ceria (CeO2) (Fm-3m): theory against experiment

LO phonon
- calculated, r²SCAN+D4: 546 cm⁻¹
- calculated, DFT (LDA): 545 cm⁻¹
- calculated, DFT (r2SCAN): 541 cm⁻¹
- calculated, revPBE+D3: 522 cm⁻¹
- calculated, DFT-PBEsol: 531 cm⁻¹
- calculated, hybrid DFT (HSE06): 587 cm⁻¹
- calculated, HSEsol: 599 cm⁻¹
- calculated, BLYP: 490 cm⁻¹
- calculated, RPBE: 494 cm⁻¹
- calculated, r²SCAN+rVV10: 550 cm⁻¹
- calculated, DFT-PBE: 509 cm⁻¹
- calculated, PBE0: 589 cm⁻¹
- calculated, r²SCANh: 570 cm⁻¹
- calculated, r²SCAN+D3: 548 cm⁻¹
- experiment: 585 cm⁻¹ (fluorite)
- experiment: 597 cm⁻¹ (F1u mode)

Density
- calculated, r²SCAN+rVV10: 7.17 g/cm³
- calculated, r²SCAN+U: 7.11 g/cm³
- calculated, DFT-PBEsol: 7.269 g/cm³
- calculated, DFT (r2SCAN): 7.11 g/cm³
- calculated, hybrid DFT (HSE06): 7.282 g/cm³
- calculated, DFT-PBE: 7.009 g/cm³
- calculated, DFT (LDA): 7.412 g/cm³
- experiment: 7.13 g/cm³ (298 K)
- experiment: 7.3 g/cm³ (approximate)
- experiment: 7.28 g/cm³ (cubic, theoretical density)
- experiment: 7132 kg/m³, or 7.132 g/cm³ (296 K)

Direct gap
- calculated, M05: 4.55 eV
- calculated, PBEsol+D4: 2.11 eV
- calculated, BEEF-vdW: 1.76 eV
- calculated, r²SCAN-L: 1.95 eV
- calculated, vdW-DF-cx: 1.99 eV
- calculated, hybrid DFT (HSE06): 3.67 eV
- calculated, rev-vdW-DF2: 1.94 eV
- calculated, DFT-PBE: 1.97 eV
- calculated, mBJ: 2.12 eV
- calculated, DFT (LDA): 2.07 eV
- calculated, DFT-PBEsol: 2.05 eV
- calculated, HISS, on the r²SCAN structure: 4.33 eV
- calculated, DFT (r2SCAN): 2.30 eV
- calculated, PBE0: 4.51 eV
- experiment: 3.27 eV (smallest direct gap, cubic fluorite, powder, UV-vis absorption)

Lattice constant a
- calculated, MS2: 5.413 Å
- calculated, DFT (r2SCAN): 5.435 Å
- calculated, r²SCAN0: 5.389 Å
- calculated, PBE0: 5.396 Å
- calculated, vdW-DF2: 5.587 Å
- calculated, r²SCAN+rVV10: 5.422 Å
- calculated, HSEsol: 5.357 Å
- calculated, SCAN: 5.425 Å
- calculated, DFT-PBEsol: 5.398 Å
- calculated, DFT-PBE: 5.464 Å
- calculated, DFT (LDA): 5.363 Å
- calculated, r²SCAN+D4: 5.426 Å
- calculated, revPBE: 5.494 Å
- calculated, hybrid DFT (HSE06): 5.394 Å
- experiment: 5.41 Å (fluorite, X-ray diffraction)
- experiment: 5.412 Å (cubic)
- experiment: 5.411 Å (fluorite, powder, after six TPR/OSC redox cycles, XRD)
- experiment: 5.402 Å (fluorite)

Electronic dielectric constant
- calculated, r²SCAN with independent particles and r²SCAN's gap, on the r²SCAN structure: 6.96
- calculated, hybrid DFT (HSE06): 5.69
- calculated, LDA+U: 6.583
- calculated, DFT (LDA): 7.72
- calculated, r²SCAN+D3: 6.91
- calculated, DFT-PBE: 7.957
- calculated, r²SCAN0: 5.34
- calculated, BLYP: 7.97
- calculated, DFT (r2SCAN): 6.93
- calculated, r²SCAN, on the r²SCAN+D4 structure: 6.91
- calculated, revPBE+D3: 7.77
- calculated, B3LYP: 5.93
- calculated, PBE0: 5.65
- calculated, DFT-PBEsol: 7.819
- experiment: 5.31 (fluorite)